DFT results

* monoclinic VTaO5 in P2/m, No. 10, 10 GPa: LDA (remark: doubtful) electron effective mass 0.83 electron masses
* monoclinic Al4PAs3 in Cc, No. 9: SCAN (remark: doubtful: it includes the strain energy of another functional's geometry) formation energy -0.64 eV per atom
* monoclinic GeMgO2 in P21/m, No. 11, keeping the SnMgO2 lattice: r2SCAN electron effective mass 0.56 electron masses
* Fe3Ni2 in C2/m, +1.2% biaxial strain in the (100) plane: EAM (force field) (remark: doubtful: this method may have relaxed the cell to another structure than the given one) energy relative to the unstrained cell 2.600 meV/atom, mean in-plane stress, positive in tension 3.178 GPa
* tetragonal SnHfO4 in P-421m, No. 113: PBE+U volume 12.8 Å³ per atom
* cubic SnTiBa2O6 in Fm-3m, No. 225: SevenNet-l3i5 (machine-learned potential) volume 13.9 Å³ per atom
* In4Te2SeS in Fmm2, at 1 GPa: PBE volume 29.9 Å³ per atom
* monoclinic Cs2SiS4 in C2/m, No. 12: PET-MAD-S 1.6 (machine-learned potential) lowest optical phonon at the zone centre (negative if imaginary) 39.29 cm⁻¹
* CaCdAlSi2 in P3m1, on the lattice of SrCdAlSi2: PW91 density of states within about 0.2 eV of the Fermi level 0.385 states/eV per atom
* trigonal GaBP2 in P3m1, No. 156, +2% isotropic strain within the (0001) plane: PBEsol (remark: without LO-TO splitting) highest zone-center phonon 701 cm⁻¹
* monoclinic Ge3Si3N8 in C2, No. 5: PBEsol volume 10.4 Å³ per atom
* A15 trivanadium silicide: PET-MAD-S 1.6 (machine-learned potential) volume 12.8 Å³ per atom; vs expt.: volume = 13.03 Å³/atom (diffraction)